Computed values

Calculations on 3C-SiC in F-43m (+1.5% uniaxial strain along [110]) with GFN1-xTB (tight binding) yield a directionally averaged hole effective mass (harmonic mean) of 0.730 m₀, a ΔE vs. the undeformed cell of 2.732 meV atom⁻¹ and a uniaxial stress (+ tensile, − compressive) of 5.154 GPa. When unstrained SiC (3C, F-43m) is measured, the hole mass is 0.45 m_e.
With r2SCAN, we obtain for Bi1 Cd2 in Fmmm (remark: doubtful: it includes the strain energy of another functional's geometry) a formation energy from the elements of 0.13 eV per atom.
Calculations on 2H-copper indium oxide in P6_3/mmc (+0.8% equibiaxial strain in (11-20)) with PET-MAD-S 1.6+D3(BJ) (machine-learned potential) (remark: without LO-TO splitting) yield a highest phonon wavenumber at q = 0 (without LO–TO splitting) of 707 cm^-1. As measured, unstrained CuInO2 (3-layer polytype, R-3m) has a highest zone-centre phonon of 678 cm⁻¹ (powder, Raman).
Calculations on Bi3 Ge1 Sb1 Te7 in P3m1 with LDA yield a directionally averaged hole effective mass (harmonic mean) of 0.073 m₀.
Calculations on aluminium tantalate in Cmmm with LDA (remark: doubtful: it includes the strain energy of another functional's geometry) yield a total-energy difference E − E_C2/m of 21.14 meV atom⁻¹.
Calculations on Hf1 O5 W1 in Cc with vdW-DF yield a formation energy from the elements of -2.89 eV per atom.
With PBE+D3(BJ), we obtain for Li2 P3 in C2/m (at 6 GPa) an average volume per atom of 16.0 Å³/atom.
Calculations on caesium selenide in P6_3/mmc with PBEsol+D3(BJ) yield a calculated Eg of 2.15 eV.
Calculations on ordered Si0.5Ge0.5 in P3m1 (-0.75% uniaxial strain parallel to [0001]) with GFN1-xTB (tight binding) yield a calculated Eg of 0.15 eV. As measured, Si0.5Ge0.5 (alloy, amorphous) has an optical gap of 1.45 eV (film, hydrogenated a-Si,Ge:H, about 50 at.% Ge, glow discharge, Tauc plot).
Calculations on Fe2 Ni1 in Cmmm with PBEsol yield a density of electronic states g(E) within roughly 0.4 eV on either side of the Fermi level of 0.976 states/eV per atom, a spin polarisation in the vicinity of the Fermi level of -52.38 % and a largest local magnetic moment (spin contribution) of 2.712 μB.
With EAM (force field), we obtain for Cr3Si-type Mo3Al (-2.4% equibiaxial strain in (001)) a ΔE vs. the undeformed cell of 25.63 meV atom⁻¹ and an average in-plane stress (tensile positive) of -10.67 GPa.
Calculations on cobalt monogermanide in F-43m with MACE-MPA-0 (machine-learned potential) yield a formation energy from the elements of 0.48 eV per atom.
Calculations on Cd2SSe in P-4m2 (+3% biaxial strain in the (001) plane, other dimensions held) with Stillinger-Weber (force field) yield a ΔE vs. the undeformed cell of 18.80 meV atom⁻¹ and an average in-plane stress (tensile positive) of 3.626 GPa.
With PBEsol+D3(BJ), we obtain for ZB indium(III) arsenide (+2.4% equibiaxial strain in (111)) a softest optical mode frequency at q = 0 (negative if unstable) of 210.6 cm^-1.
Calculations on Al2 As3 Ga1 in Imm2 with PBEsol yield a unit-cell parameter a of 4.024 Å, a cell length b of 12.06 Å, a c of 5.683 Å, a crystallographic density Dx of 4.195 g/cm³, a nearest-neighbor distance averaged over all atoms of 2.461 Å and a min. As–1NN distance of 2.460 Å.
Calculations on Ca1 Cu2 O4 in I4_1/a (-4.5% equibiaxial strain in (001)) with r2SCAN yield an effective mass of electrons of 2.19 m₀.
With PBE, we obtain for alpha′-CoFe (at 1.5 GPa) a density of electronic states g(E) within roughly 0.2 eV on either side of the Fermi level of 0.603 states/eV per atom, an average electron speed at the Fermi level of 4.446 10⁵ m/s, a spin polarisation in the vicinity of the Fermi level of -50.24 % and a largest local magnetic moment (spin contribution) of 2.917 μB. As measured, Fe0.5Co0.5 (B2, Pm-3m) at ambient pressure has an ordered moment of 3 μB (for Fe, ordered alloy, approximate value, polarised neutron diffraction).
With GFN1-xTB (tight binding), we obtain for ordered Sn0.125Si0.875 in P-43m (+0.5% equibiaxial strain in (001)) a softest optical mode frequency at q = 0 (negative if unstable) of 73.90 cm^-1.
Calculations on Li2 Mn3 Ni1 O8 in R-3m (-1% equibiaxial strain in (0001)) with SevenNet-l3i5+D3(BJ) (machine-learned potential) (remark: not the ground state) yield a ΔE vs. the undeformed cell of 1.525 meV atom⁻¹ and an average in-plane stress (tensile positive) of -2.487 GPa.
With MACE-MPA-0 (machine-learned potential), we obtain for Ir2 Ti3 W3 in Pmm2 (-1.2% equibiaxial strain in (001)) an average volume per atom of 15.2 Å³/atom.
Calculations on HfSnS4 in P2/m (+3% biaxial strain in the (100) plane) with r²SCAN+rVV10 yield a ΔE vs. the undeformed cell of 18.97 meV atom⁻¹ and an average in-plane stress (tensile positive) of 4.324 GPa.
Calculations on α-stannous oxide in P4/nmm (-2% equibiaxial strain in (001)) with r²SCAN+D3(BJ) yield a density of electronic states g(E) within roughly 0.2 eV on either side of the Fermi level of 0.050 states/eV per atom and an average in-plane stress (tensile positive) of -4.033 GPa.
With PBE0@PBE, we obtain for defect chalcopyrite zinc indium selenide a calculated smallest direct gap of 2.384 eV. Experimentally, it has a smallest direct gap of 1.82 eV (thiogallate, 300 K, optical).
Calculations on Al3 Cu1 Pt1 in P-3m1 with EAM (force field) (remark: doubtful: it relaxed to a cell whose proportions differ from the given one's by over 8%) yield an average volume per atom of 15.9 Å³/atom.
With rev-vdW-DF2, we obtain for S2 Sn1 Zn1 in P-6m2 an average volume per atom of 27.3 Å³/atom.
Calculations on Ruddlesden-Popper distrontium titanate in I4/mmm (-1.5% equibiaxial strain in (100)) with rigid-ion Morse (force field) yield a softest optical mode frequency at q = 0 (negative if unstable) of 110.5 cm^-1.
Calculations on Au4 Cu3 Pd1 Sn4 in C2/m (-2.4% uniaxial strain parallel to [001]) with r2SCAN (remark: doubtful) yield a ΔE vs. the undeformed cell of 3.415 meV atom⁻¹.
Calculations on Ga3 N8 V3 in P-6 (+2% equibiaxial strain in (0001), other strain components zero) with PBEsol yield a ΔE vs. the undeformed cell of 10.11 meV atom⁻¹ and an average in-plane stress (tensile positive) of 6.510 GPa.
Calculations on V13Co3 in P4/mmm with PBEsol yield a density of electronic states g(E) within roughly 0.4 eV on either side of the Fermi level of 1.081 states/eV per atom.
With r2SCAN, we obtain for ordered Ge0.9Si0.1 in I-4m2 (-2.4% equibiaxial strain in (001)) a unit-cell parameter a of 3.903 Å, a c of 28.63 Å, a crystallographic density Dx of 5.192 g/cm³, a nearest-neighbor distance averaged over all atoms of 2.416 Å, a min. Si–1NN distance of 2.391 Å and a d_max from Si to its first coordination shell of 2.391 Å.
With rev-vdW-DF2, we obtain for Mo1 Se4 V1 in P2_1/m a density of electronic states g(E) within roughly 0.4 eV on either side of the Fermi level of 0.466 states/eV per atom, a spin polarisation in the vicinity of the Fermi level of 3.91 % and a largest local magnetic moment (spin contribution) of 0.534 μB.
With PBEsol, we obtain for Li2 Nb1 O6 Ta1 in R-3 (-1.5% uniaxial strain parallel to [1-100]) a calculated Eg of 2.65 eV.